Simulation summary

tetragonal NiCoGeSi (space group P4mm) was studied in SevenNet-0 (machine-learned potential), where its ΔE<sub>f</sub> equals -0.3 eV/atom.
orthorhombic ordered NbW<sub>0.5</sub>Mo<sub>1.5</sub> (space group Cmm2) (-1% isotropic strain within the (001) plane) was studied in LDA, where its theoretical band gap equals 0.0 eV.
hexagonal Mn<sub>2</sub>La<sub>2</sub>I (space group P-6m2) was studied in PET-OMAD-S (machine-learned potential), where its V/N equals 24 Å3/atom.
Within PBEsol, hexagonal Al<sub>3</sub>LaC<sub>3</sub> (space group P6<sub>3</sub>/mmc) (-1.2% isotropic strain within the (0001) plane) is found to have a unit cell dimension a of 3.431 angstrom, a c-axis lattice parameter of 17.93 angstrom, a density of 4.649 g/cm^3, a mean NN distance of 2.120 angstrom, a d<sub>min</sub>(C–first shell) of 1.981 angstrom and a d<sub>max</sub> from C to its first coordination shell of 2.094 angstrom.
Within PBEsol, monoclinic GaSc<sub>6</sub>N<sub>7</sub> (space group C2/m) is found to have a compression modulus of 213 GPa.
trigonal SnSi<sub>2</sub>C<sub>3</sub> (space group P3m1) was studied in WC, where its theoretical band gap equals 0.7 eV.
monoclinic ordered Ta<sub>0.25</sub>Nb<sub>0.75</sub>N (space group Pm) was studied in PBE, where its unit cell dimension a equals 5.655 angstrom, its unit cell dimension b equals 3.223 angstrom, its c-axis lattice parameter equals 5.735 angstrom, its density equals 8.194 g/cm^3, its mean NN distance equals 2.053 angstrom and its lattice parameter β (conventional cell) equals 90.44 °.
rhodium was studied in PBEsol, where its elastic tensor component C<sub>44</sub> equals 212.4 GPa, its VRH Poisson's ratio equals 0.255, its longitudinal wave velocity of the polycrystalline aggregate equals 6.471 km/s, its transverse acoustic velocity v<sub>T</sub> in polycrystalline form equals 3.713 km/s and its Θ<sub>D</sub> (elastic) equals 516.5 K. In experiments on it, the C44 is 184 GPa (single crystal), the Poisson's ratio is 0.26 (fcc, 298 K, annealed), the longitudinal speed of sound is 6 km/s, the transverse speed of sound is 3.47 km/s and the Debye temperature is 528.6 K (polycrystal, calorimetric, adiabatic calorimetry at 1.4-4.2 K).